[r2SCAN] LiSi2B (space group No. 137): volume = 12.8 Å³/atom
[r2SCAN+rVV10] CoGa2Se3 (space group No. 156): largest atomic moment = 2.03 μB, magnetisation = 0.00 T, lead of parallel spins over the best other order = -108 meV per magnetic atom
[r2SCAN] TiV5Ga2 (space group No. 115): bulk modulus = 131 GPa
[r2SCAN] Sc6MnNi (space group Amm2), no spin: calculated band gap = 0.00 eV
[G0W0 from HSE06 with spin-orbit coupling] LiIn4GeBi3 (space group No. 215), start: HSE06: margin of the class by G0W0 = 1.47 eV, inversion energy by G0W0 (negative if inverted) = -1.47 eV, lasting inversion energy by G0W0 = -1.47 eV
[G0W0 from r2SCAN] GaSe (space group Pbca): calculated excess of the least direct gap over the band gap by G0W0, before the exciton = 0.15 eV
[r2SCAN+DMFT at 600 K with a fixed double counting, paramagnetic] Ti6Fe4GeC6As (space group No. 25), double counting: fixed, bands: r2scan, kelvin: 600: paramagnet's gap by DMFT = 0.0 eV, paramagnet's largest lasting local moment along one axis by DMFT = 1.06 μB, largest instantaneous local moment along one axis by DMFT = 2.00 μB
[r2SCAN+rVV10] HgBH3Te (space group No. 144): formation energy = 0.01 eV/atom
[r2SCAN+rVV10] La3Th9Sb13Te3 (space group R3), (3-2-12) surface: surface energy = 1.07 J/m2
[PBEsol] LaNi2Rh5B2 (space group Cmmm), (010) surface: work function = 2.90 eV
[r2SCAN] Ba3ZnP3 (space group No. 1), no spin: density = 4.68 g/cm³, cohesive energy = 3.57 eV/atom, states at Fermi level = 0.195 per eV per atom
[r2SCAN+rVV10] La2NiSnS6 (space group No. 26): net magnetic moment = 0.00 μB/atom
[r2SCAN] AgSiF6 (space group P-1): energy to give off F2 = 2.73 eV per molecule, mass that the first step gives off as F2 = 7.6 %
[PBEsol] TiTa7Fe4Ir6Sn8 (space group No. 115): volume = 17.8 Å³/atom
[r2SCAN] CaMo4Au2 (space group No. 99) (remark: the magnetic order is undecided): net magnetic moment = 0.04 μB/atom
[r2SCAN+rVV10] Mg2Cd4Ge3 (space group No. 71): calculated band gap = 0.00 eV
[PBEsol+DMFT at 600 K with a fixed double counting, paramagnetic] Fe2B7 (space group Pbam): paramagnet's gap by DMFT = 0.0 eV, mass enhancement by DMFT = 1.52, electronic heat capacity coefficient γ by DMFT, per formula unit = 18.7 mJ/(mol K²), instantaneous local moment by DMFT = 1.74 μB, lasting local moment by DMFT = 0.40 μB
[r2SCAN+U] AlRuVO5 (space group No. 13): volume = 9.6 Å³/atom
[r2SCAN] MnGe2 (space group I4/mcm), (101) surface: work function = 4.42 eV
[r2SCAN+U] Cu3GeSi2O9 (space group No. 51): largest atomic moment = 0.74 μB, magnetisation = 0.00 T, lead of parallel spins over the best other order = -9 meV per magnetic atom
[r2SCAN+rVV10] In3NbS6 (space group P21/m): net magnetic moment = 0.00 μB/atom
[r2SCAN] Fe3Ga5O12 (space group No. 146): density = 5.99 g/cm³, energy above competing phases = 35 meV/atom, cohesive energy = 5.02 eV/atom
[r2SCAN+DMFT at 600 K] Mn3ClF5 (space group No. 65): magnetic ions' share of the states at the poorer edge of the gap by DMFT, taken as 0 if there is no gap or a wide band sets it = 0.00 %
[r2SCAN+U] LiFeP2O7 (lithium iron(III) diphosphate) (space group No. 4): volume = 11.7 Å³/atom; vs measured: volume = 11.60 Å³/atom (diffraction)